Task: estimate the GGA-PBEsol result for the point defect F_{O} in a sheet of stannous oxide (12.5% F).
Answer: density of states within about 0.4 eV of the Fermi level 0.262 states/eV per atom

Task: estimate the r²SCAN result for InGa3AlP4As in Cm (remark: doubtful).
Answer: mean electron mass 0.32 electron masses

Task: estimate the GGA-PBE result for the point defect Fe_{Ru} (8-fold site) in trigonal Hf3Ru2 in P-3 (1 in 12).
Answer: density of states within about 0.4 eV of the Fermi level 0.846 states/eV per atom

Q: What does r²SCAN give for cubic NaTh3(111) surface in Pm-3m (8.6 Å film)?
A: The mean distance to the nearest neighbour is 3.445 Å, the distance between the film's outermost nuclei is 6.801 Å and the shortest distance between two atoms is 3.400 Å.

Q: What does r²SCAN give for cubic Y3Th in Pm-3m?
A: The energy of formation is 0.05 eV per atom.

Task: estimate the r²SCAN result for ST12 carbon.
Answer: density 3.547 g/cm³, mean distance to the nearest neighbour 1.571 Å, lattice constant a 3.799 Å, lattice constant c 4.676 Å and mean distance from C to its 4 nearest neighbours 1.584 Å
Measurements on C (phase not stated) find a density of 2.25 g/cm³.

Q: What does MACE-MPA-0 (machine-learned potential) give for MnP-type nickel monosilicide(100) surface in Pnma (7.7 Å film)?
A: The surface energy is 2.03 J/m².

Q: What does r²SCAN give for a 2D form of Ge2SSe?
A: The electron affinity is 3.17 eV.

Task: estimate the GGA-PBEsol result for the point defect v_{Se}[0] in rhombohedral Zn2SSe in R3m (28-atom cell).
Answer: theoretical widest gap near the Fermi level 2.082 eV and theoretical gap between filled and empty levels 2.082 eV

Task: estimate the GGA-PBEsol result for the (0001) surface of β-Ge3N4 in P63/m (6.2 Å film).
Answer: theoretical smallest direct gap 1.040 eV

Q: What does GGA-PBEsol give for Sr substituting for Ba in BaCaTi2O6 in Amm2 (1 in 4)?
A: The substitution energy is -0.21 eV.

Q: What does GGA-PBE give for Mg4AlSb in R-3m (remark: doubtful)?
A: The density of states within about 0.4 eV of the Fermi level is 0.214 states/eV per atom.

Q: What does r2SCAN+rVV10 give for a sheet of GeSn2S3Se3 in Cm (2 layers)?
A: The mean distance to the nearest neighbour is 2.545 Å, the height between the outermost atoms is 9.178 Å and the mean spacing of the layers is 6.098 Å.

Task: estimate the GGA-PBE result for trigonal MgZnSSe(11-20) surface in P3m1 (8.1 Å film).
Answer: ionization potential 6.11 eV

Q: What does PET-OMat-S (machine-learned potential) give for hexagonal Cs3HBr2 in P-6m2?
A: The volume is 45.4 Å³ per atom.

Task: estimate the GGA-PBE result for the point defect v_{Cd}[0] (site 2 of 2) in trigonal CdZn2O3 in P3m1 (36-atom cell, from the pure elements).
Answer: defect formation energy 4.29 eV

Q: What does vdW-DF-C09 give for monoclinic TaNbO5(010) surface in Cm (3.8 Å film)?
A: The theoretical band gap is 2.64 eV.

Task: estimate the GGA-PBE result for orthorhombic Sc2InYN4 in Cmmm.
Answer: volume 12.8 Å³ per atom

Q: What does HSE06@PBE give for the point defect Ga_{Al}[0] in tetragonal Ga2AlN3 in I-4m2 (30-atom cell)?
A: The theoretical widest gap near the Fermi level is 3.677 eV and the theoretical gap between filled and empty levels is 3.677 eV.
In experiments on Ga2AlN3 (alloy, P63mc), the band gap is 4.09 eV (film, photoluminescence peak).

Task: estimate the GGA-PBE result for rock-salt hafnium mononitride.
Answer: bulk modulus 265 GPa
In the lab, HfN (Fm-3m) shows a bulk modulus of 260 GPa.

Task: estimate the GGA-PBEsol result for orthorhombic PtPdGeSi(010) surface in Pmc2_1 (12.2 Å film).
Answer: work function 4.36 eV

Task: estimate the PET-OMat-S (machine-learned potential) result for Ti2CSi in Pmn21.
Answer: shear modulus (Hill average) 90.18 GPa, Young's modulus (Hill average) 227.6 GPa, Poisson's ratio (Hill average) 0.262, longitudinal speed of sound in a polycrystal 7.805 km/s, transverse speed of sound in a polycrystal 4.431 km/s and elastic Debye temperature 635.8 K

Q: What does GGA-PBEsol give for a (110) slab of vacancy-ordered double perovskite cesium hexachlorotungstate(IV) (14.3 Å film)?
A: The surface energy is 0.11 J/m².

Task: estimate the GGA-PBEsol result for monoclinic Ni3Sn4(001) surface in C2/m (10.0 Å film).
Answer: density of states within about 0.2 eV of the Fermi level 0.582 states/eV per atom

Task: estimate the GGA-PBE result for cubic NaBiSe2(001) surface in Fd-3m (6.0 Å film).
Answer: surface energy 0.17 J/m²

Task: estimate the PET-OMAD-S (machine-learned potential) result for tetragonal GeSiO4(100) surface in P-42_1m (8.6 Å film).
Answer: surface energy 1.15 J/m²

Q: What does r²SCAN give for the point defect O_{i}[0] in monoclinic GaAl3As4 in Pm (32-atom cell, from the pure elements) (remark: doubtful: it includes the strain energy of another functional's geometry)?
A: The defect formation energy is -1.78 eV.

Q: What does GGA-PBEsol give for Pt2Ga3 in P-3m1?
A: The lattice constant a is 4.243 Å, the lattice constant c is 5.219 Å, the density is 12.23 g/cm³, the mean distance to the nearest neighbour is 2.524 Å and the shortest distance between two atoms is 2.507 Å.
When it is measured, a = 4.22, c = 5.17 Å (D5_13).

Task: estimate the revTPSS result for rhombohedral Zn2SnGeS6 in R3 (remark: doubtful: the gap is so narrow that the bands may be inverted).
Answer: mean electron mass 0.12 electron masses

Q: What does GGA-PBEsol give for trigonal RuCu2Al6 in P-3m1?
A: The density of states within about 0.4 eV of the Fermi level is 0.382 states/eV per atom.

Task: estimate the MACE-MPA-0+D3(BJ) (machine-learned potential) result for a neutral S vacancy (next to 3 W) in WMoS2Te2 in P3m1 (24-atom cell, from the pure elements).
Answer: defect formation energy 3.83 eV

Task: estimate the GGA-PBEsol result for fcc elemental silver(111) surface (14.0 Å film).
Answer: work function 4.57 eV
In experiments on the (111) surface of Ag (Fm-3m), the work function is 4.48 eV (fcc, (111) face, secondary electron cutoff).